Simulation summary

Calculations on a sheet of TlCrO2Cl2 (space group Pmm2) (1 layer) with vdW-DF2 yield a largest on-site spin moment of 2.772 μ_B.

Calculations on the (010) surface of BaVSn2F8 (space group P-1) (16.5 Å film) with HISS yield a largest on-site spin moment of 2.454 μ_B.

With DFT (r2SCAN), we obtain for La₂ScTiO₆ (010) (space group P2₁/c) (11.3 Å film) a largest on-site spin moment of 0.644 μ_B.

With DFT (PBEsol), we obtain for the (10-11) surface of InCrO3 (space group R-3) (8.6 Å film) a largest on-site spin moment of 2.186 μ_B.

With vdW-DF-cx, we obtain for monoclinic NiWO₄ (remark: not the ground state) a largest on-site spin moment of 1.533 μ_B. Measurements on it find an ordered moment of 2.25 μB (single crystal, for Ni, single-crystal neutron diffraction).

Calculations on neutral hydrogen at an interstitial site (Hᵢ) in NaSrLaBr₆ (space group P3) (27-atom cell) with DFT (PBEsol) (remark: doubtful: two programs disagree under PBEsol) yield a largest on-site spin moment of 0.525 μ_B.

With HSEsol, we obtain for a sheet of Ca2MnI6 (space group P-31m) (1 layer) a largest on-site spin moment of 4.712 μ_B.

Calculations on Fr2RuF6 (space group P-3m1) with hybrid DFT (HSE06) yield a largest on-site spin moment of 1.668 μ_B.

Calculations on an indium substitutional on germanium (InGe) (next to 1 Ge and 3 P) in Ge₃AsP₂ (space group C2/m) (1 in 18) with HISS yield a largest on-site spin moment of 0.082 μ_B.

Calculations on CrAs2 (space group Pnn2) with DFT (PBEsol) yield a largest on-site spin moment of 2.106 μ_B.

With DFT (PBEsol), we obtain for monoclinic Li₃VF₆ a largest on-site spin moment of 1.597 μ_B.

With DFT (r2SCAN), we obtain for MgMnBi₂S₄Cl₂ (space group C2/m) (remark: not the ground state) a largest on-site spin moment of 4.446 μ_B.